* sphalerite-type CdTe: PET-MAD-S 1.6 (machine-learned potential) atomic volume 35.2 Å³ per atom [experiment: volume 34.01 Å³/atom (diffraction)]
* Cd3SeTe2 in No. 5, -1.5% biaxial strain in the (001) plane: PET-OMAD-S (machine-learned potential) atomic volume 28.1 Å³ per atom